Rb2SrS4 (space group I-42d) / DFT (r2SCAN) / volume 31.5 Å³ per atom
CaBe2N2 (space group Fddd) / DFT (PBE) / ρ_calc 3.16 g/cm3 / E_hull (compound itself excluded from the hull) 80 meV atom⁻¹ / cohesive energy Ec 4.99 eV atom⁻¹
K2Pb2S3 (space group R32) / DFT (r2SCAN) / formation energy -0.88 eV atom⁻¹
NiPS3 (space group C2/m) / DFT (r2SCAN) / largest site-resolved magnetic moment 1.40 μ_B / magnetisation μ0M 0.00 T / energy advantage of parallel spin alignment over the best alternative arrangement -54 meV per magnetic atom; vs experiment: ordered moment = 1.05 μB (monoclinic layered honeycomb, for Ni, quoted from earlier experiment)
YMg7 (space group Cmcm) / DFT (PBE) / modulus of rigidity 19 GPa / E 49 GPa
K3Ni2F8 (space group Pmma) / hybrid DFT (HSE06) / calculated direct band gap 2.61 eV / ρ_calc 3.25 g/cm3
Zn2SiS4 (space group Pmc21) / r2SCANh / calculated direct band gap 4.36 eV / ρ_calc 3.29 g/cm3 / E_hull (compound itself excluded from the hull) 10 meV atom⁻¹
Ti3FeBe3Si2 (space group P-62m) / DFT (PBE) / magnetic moment 0.00 μ_B/atom
Tl4CdF6 (space group C2/m) / HSEsol / calculated direct band gap 3.50 eV / ρ_calc 7.58 g/cm3 / E_hull (compound itself excluded from the hull) 56 meV atom⁻¹
KOsWO6 (space group Imma) / r2SCAN+rVV10 / largest site-resolved magnetic moment 1.14 μ_B / magnetisation μ0M 0.00 T / energy advantage of parallel spin alignment over the best alternative arrangement -116 meV per magnetic atom
LaRhSn (space group C2/m) / DFT (r2SCAN) / magnetic moment 0.00 μ_B/atom
Mg3O(OH)4 (space group P-3m1) / hybrid DFT (HSE06) / calculated direct band gap 5.63 eV